DFT results

When zircon-type ScPO4 is calculated with HSE06+D3, the heat of formation is -3.1 eV atom⁻¹. We ran MS2 on CsGeB3O7 (Pna2_1) and found that its mean atomic volume is 14 Å3/atom. As measured, it has a volume of 13.69 Å³/atom (293 K, diffraction). We ran vdW-DF3-opt2 on CeVO4 (I4_1/amd) and found that its lattice parameter a is 7.302 Å and its c-axis lattice parameter is 6.449 Å. Experimentally, it has a = 7.399, c = 6.496 Å (300 K, powder XRD). When Ag2VI3O11 (Pbca) is calculated with r2SCAN, the lattice parameter a is 7.107 Å, the lattice constant b is 35.039 Å and the c-axis lattice parameter is 7.841 Å. When dolomite (CaMg(CO3)2) is calculated with r2SCAN, the G_iso is 48.7 GPa, the E (polycrystalline average) is 126 GPa, the effective isotropic Poisson ratio is 0.292, the C11 is 217 GPa, the C12 is 72.7 GPa and the C13 is 63.5 GPa. When it is measured, the shear modulus is 45.7 GPa (295 K, Voigt-Reuss-Hill average of measured elastic constants), the Young's modulus is 116.6 GPa (dolomite), the Poisson's ratio is 0.295 (dolomite), the C11 is 205 GPa (dolomite, 298 K), the C12 is 71 GPa (dolomite, 298 K) and the C13 is 57.4 GPa (dolomite). When AlBr3 (P21/c) is calculated with HSE06 (remark: it relaxed far from the starting structure), the calculated band-gap energy is 5.6 eV. When hübnerite (MnWO4) is calculated with HSE06+D3 (remark: D3 may have made this false), the calculated smallest valence-to-conduction band separation at the same k-point is 3.48 eV. We ran rVV10 on fluorite-type CoSi2 (Fm-3m) and found that its heat of formation is -0.3 eV atom⁻¹. Experimentally, it has a formation enthalpy of -24.6 kcal/mol (298 K). We ran BEEF-vdW on half-Heusler LiCdP and found that its calculated band-gap energy is 0.7 eV. In the lab, LiCdP (F-43m) shows a band gap of 1.3 eV (half-Heusler). When Pb2(VO)3(SeO3)5 (Pnma) is calculated with revPBE (remark: it relaxed far from the starting structure; in its own antiferromagnetic order), the net spin moment is 0.0 Bohr magnetons per atom. We ran BLYP on ScCl3 (R-3) (remark: it relaxed far from the starting structure) and found that its heat of formation is -2.2 eV atom⁻¹. Experimentally, it has a formation enthalpy of -922 kJ/mol (298 K). When orthorhombic perovskite SmScO3 is calculated with PBE0, the high-frequency dielectric constant is 4.17. We ran revPBE+D3 on BaEu2ZnO5 (Pnma) and found that its lattice parameter a is 12.529 Å, its lattice constant b is 5.788 Å and its c-axis lattice parameter is 7.220 Å. Experiment gives BaEu2ZnO5 (Pnma) a = 12.536, b = 5.791, c = 7.179 Å (powder X-ray Rietveld refinement, on the paper's own axes). We ran vdW-DF3-opt2 on tetragonal CsO2 and found that its mean atomic volume is 23 Å3/atom. In the lab, it shows a volume of 24.55 Å³/atom (diffraction). We ran PBE+U on NiCO3 (R-3c) (remark: in its own antiferromagnetic order) and found that its net spin moment is 0.0 Bohr magnetons per atom. When Bi12SiO20 (I23) is calculated with PET-MAD, Reuss's bound at 300 K, on a structure that the potential relaxed and DFT didn't, the bulk modulus B_0 is 57 GPa. In experiments on it, the bulk modulus is 63 GPa (powder, synchrotron X-ray diffraction under pressure). We ran OFR2 on Sr (Fm-3m) and found that its lattice parameter a is 6.010 Å. Experimentally, it has a = 6.05 Å (fcc). When Ca2InNbO6 (P2_1/c) is calculated with revPBE, the mean atomic volume is 13 Å3/atom. In the lab, it shows a volume of 12.52 Å³/atom (diffraction). When Ag (Fm-3m) is calculated with PET-OMat, Reuss's bound at 300 K, on a structure that the potential relaxed and DFT didn't, the bulk modulus B_0 is 79 GPa. Experimentally, it has a bulk modulus of 103 GPa (fcc, isothermal). We ran revTPSS on YVO4 (I41/amd) and found that its lattice parameter a is 7.165 Å and its c-axis lattice parameter is 6.289 Å. Experimentally, YVO4 (I41/amd) has a = 7.144 Å (tetragonal). We ran HSEsol on YNiAl (P-62m) and found that its mean atomic volume is 18 Å3/atom. We ran BLYP on Rb2Zn3(SeO3)4 (P2_1/c) and found that its calculated smallest valence-to-conduction band separation at the same k-point is 4.08 eV. We ran r2SCANh on TaFe2 (P6_3/mmc) and found that its heat of formation is 0.0 eV atom⁻¹. In experiments on it, the formation enthalpy is -57.8 kJ/mol. We ran BLYP on cubic NaClO3 and found that its G_iso is 12.1 GPa, its E (polycrystalline average) is 30.6 GPa, its effective isotropic Poisson ratio is 0.263, its C11 is 39.6 GPa, its C12 is 12.5 GPa and its C13 is 12.5 GPa. Experiment gives NaClO3 (P213) a shear modulus of 13.56 GPa (cubic, 298 K, Hill average of single-crystal constants, resonance), a Poisson's ratio of 0.271 (cubic, 298 K, Hill average of single-crystal constants, ultrasonic pulse), a C11 of 48.97 GPa (298 K, ultrasonic pulse superposition) and a C12 of 13.89 GPa (298 K, ultrasonic pulse superposition). When CuAu-type NbIr is calculated with LAK, the heat of formation is -0.6 eV atom⁻¹. When β-RuP4 (P-1) is calculated with HSE06+D3, the calculated smallest valence-to-conduction band separation at the same k-point is 2.18 eV. Experiment gives RuP4 (P-1) a band gap of 0.64 eV (h, triclinic, powder, 400 to 550 K, thermal gap, twice the resistivity activation energy, resistivity vs temperature). When CrBr3 (R-3) is calculated with r2SCANh, the heat of formation is -1.2 eV atom⁻¹. In experiments on CrBr3 (R-3), the formation enthalpy is -427 kJ/mol (298 K). We ran r2SCAN0 on B2 TiNi (Pm-3m) and found that its mean atomic volume is 14 Å3/atom. In the lab, TiNi (P21/m) shows a volume of 13.64 Å³/atom (diffraction). When Ir2S3 (Pbcn) is calculated with vdW-DF3-opt2, the mean atomic volume is 16 Å3/atom. When Pb5S2I6 (C2/m) is calculated with AM05, the calculated smallest valence-to-conduction band separation at the same k-point is 1.83 eV. As measured, Pb5S2I6 (C2/m) has an optical gap of 2.0 eV (single crystal, 298 K, approximate value, reflectance). We ran CAM-B3LYP on trigonal Te (P3_121) (r2SCAN+rVV10 optimized structure) and found that its calculated band-gap energy is 2.9 eV. When it is measured, the band gap is 0.33 eV. We ran r2SCAN on calcite (CaCO3) and found that its mean atomic volume is 12 Å3/atom. When it is measured, the volume is 12.29 Å³/atom (298 K, diffraction).